Computed values

| crystal | space group | system | method | remark | result | measured |
|---|---|---|---|---|---|---|
| CaAu12Pb3Bi2 | Imm2 | (100)-oriented surface | r2SCAN | - | surface energy 0.64 J/m² | - |
| PbCdBr3 | R-3 | (0001)-oriented surface | r2SCAN+rVV10 | perhaps lowered by a distortion | surface energy 0.11 J/m² | - |
| NiThTe | P-3m1 | - | r2SCAN+rVV10 | - | cell volume per atom 27.5 Å³ per atom | - |
| KCu3Se2 | R3m | - | r2SCAN | - | theoretical density 5.35 g/cc; atomization energy per atom 3.35 eV per atom; D(EF) 0.033 per eV per atom | - |
| HfO2: polar orthorhombic HfO2 with 1 C and 1 Zr added, and 1 Hf and 2 O removed, in charge state +2, structure af901e | - | - | Our DFT code (PBEsol) | - | ΔE vs. initial structure -0.33 eV | - |
| Tl2SrF4 | I4/mmm | - | vdW-DF-cx | - | theoretical density 6.88 g/cc; decomposition energy (negative if stable) 12 meV/atom | - |
| Cu/Pd(100) system at a growth temperature of 345 K and a deposition flux of 0.001 monolayers/s | - | - | PBE barriers and bonds in kinetic Monte Carlo | - | base-10 logarithm of the areal density of islands in cm⁻² 12.44; exposed seed area fraction after 1 ML of deposition 0.644 % | - |
| LaB4N5 | P21 | (10-2)-oriented surface | r2SCAN+rVV10 | - | valence band maximum below the vacuum level 3.58 eV | - |
| Cu9Mg7Al9Te25 | P1 | - | r2SCAN | - | cell volume per atom 29.1 Å³ per atom | - |
| CAN-type AlPO4 at 350 K and 5 bar | - | SF6 alone | VASP (PBE-D3) | - | Q_ads 48.0 kJ mol⁻¹; intracrystalline diffusion barrier 1.13 RT | - |
| BaScSb | I4/mmm | - | r2SCAN+rVV10 | - | max. atomic moment 0.48 μ_B; magnetisation μ0M 0.11 T; magnitude of the spin polarisation P at the Fermi energy 67 %; energy gain of the FM state over the most stable alternative spin configuration 9 meV per magnetic atom | - |
| KSrFe4P4 | Cmmm | - | r2SCAN | - | max. atomic moment 2.52 μ_B; magnetisation μ0M 0.00 T; magnitude of the spin polarisation P at the Fermi energy 0.0 %; energy gain of the FM state over the most stable alternative spin configuration -165 meV per magnetic atom | - |
| KPb2(CO3)2F | P63/mmc | - | HSE06+D3 | - | magnetization M 0.00 μB per atom | - |
| mixed H/SH-terminated Si(111) (H:SH = 2:1) | - | - | Our DFT code (LDA) | - | energy of grafting -0.161 eV per site; electron affinity energy 4.49 eV | - |
| WS2, doped with 10^20.4 cm⁻³ Nb, grown at 700 °C with anion share 0.85 | - | - | VASP (PBEsol) | an upper limit | log₁₀ of the charge carried by compensating defects in e per cm³ 12 | - |
| Pr2Ni3As4 | P-4m2 | (111)-oriented surface | learned potential, on a structure that it relaxed and DFT didn't | - | ΔE_ads of C* (MLFF energy, MLFF-optimised geometry) 2.93 eV; adsorption energy E_ads of CH3 (structure optimized and energy computed with a machine-learning interatomic potential) 0.39 eV; carbon adsorption energy minus CH3 adsorption energy, relaxed and evaluated with a machine-learning interatomic potential 2.53 eV | - |
| Ca3ScGe4 | Pmm2 | - | r2SCAN | - | calculated band gap 0.00 eV | - |
| monocalcium aluminate | P21/m | - | r2SCAN | - | magnetization M 0.00 μB per atom | - |
| doped (GeSi)(Si) layer (d = 0.5 µm, N = 2·10¹⁵ cm⁻³) | - | - | PBEsol | - | energy above the parent binary compounds 7.9 meV/atom | - |
| CuZn2AlTe4 | Pnma | - | HSE06 | - | calculated Eg^dir 2.22 eV | - |
| Zn(NH2)2 | I-42d | - | HSE06 | - | calculated Eg^dir 3.89 eV | - |
| Ni4Si3 | Immm | - | r2SCAN | - | theoretical density 6.88 g/cc; atomization energy per atom 5.04 eV per atom; D(EF) 0.365 per eV per atom | - |
| CaScRh2 | Fm-3m | - | PBE | - | magnetization M 0.00 μB per atom | - |
| barium in GaN | - | - | VASP (PBE+U) | - | Et − Ev 1.216 eV; h⁺ capture barrier 0.321 eV; temperature of the DLTS peak 579 K; radiative Cn 0.0803 10⁻¹³ cm³/s | - |
| CaLa3H11 | R3m | element: H, temperature: 600, vacancies: 2 | PET-MAD corrected by r2SCAN, by classical dynamics | - | log10 H self-diffusivity (or upper limit) in MD simulations with a DFT-corrected force field at T = 600 K and 2% H-site vacancy concentration -5.00 cm²/s; log σ_ion (or upper bound) for H at T = 600 K and 2% H-site vacancy concentration 0.54 log₁₀ of S/cm; activation energy for H diffusion with 2% H vacancies from MD with a DFT-corrected potential 0.20 eV | - |
| cotunnite-type strontium chloride | - | - | HSE06 | - | calculated Eg^dir 6.73 eV | SrCl2 (Fm-3m): band gap 7.5 eV (Cl K and L2) |
| Zr3Si5 contact to 3 × 10²⁰ cm⁻³ doped Si | - | - | Our DFT code (LDA) | - | energy barrier for electrons -0.106 eV; interfacial separation energy 2.66 J/m²; depth of the Fermi energy within the bands of the slab itself 0.11 eV; log₁₀ of the contact resistivity for p-type doping -8.39 Ω cm² | - |
| FrPaO3 | Pm-3m | - | r2SCAN+rVV10 | - | formation energy per atom -3.27 eV per atom | - |
| Na2ZnGeO4 | Pc | - | r2SCAN | - | theoretical density 3.89 g/cc; decomposition energy (negative if stable) -20 meV/atom; atomization energy per atom 4.25 eV per atom | - |
| Tl2Zn3O4 | C2/c | - | r2SCAN+rVV10 | - | cell volume per atom 15.1 Å³ per atom | - |
| KNa3O2 | Pn-3m | - | r2SCAN | - | theoretical density 2.40 g/cc; decomposition energy (negative if stable) 88 meV/atom; atomization energy per atom 2.85 eV per atom | - |
| Ba3Lu2O5Se | P4/mmm | - | r2SCAN | - | ionisation energy of a hydrogen-like donor 6.41 meV; aB* of a hydrogen-like donor 23.6 Å; total (electronic + ionic) dielectric constant ε0 for screening of a point charge 47.6 | - |